{"formula": "MnPdGe", "sg": "P6̄2m", "xc": "PBE", "volumetric mass density [g cm⁻³]": 8.624, "nearest-neighbor distance averaged over all atoms [Å]": 2.576, "unit cell dimension a [Å]": 7.012, "length of lattice vector c [Å]": 3.174, "average nearest-neighbor distance at the 11-coordinate Mn site [Å]": 2.788, "measured": "a = 6.639, c = 3.577 Å (diffraction)"}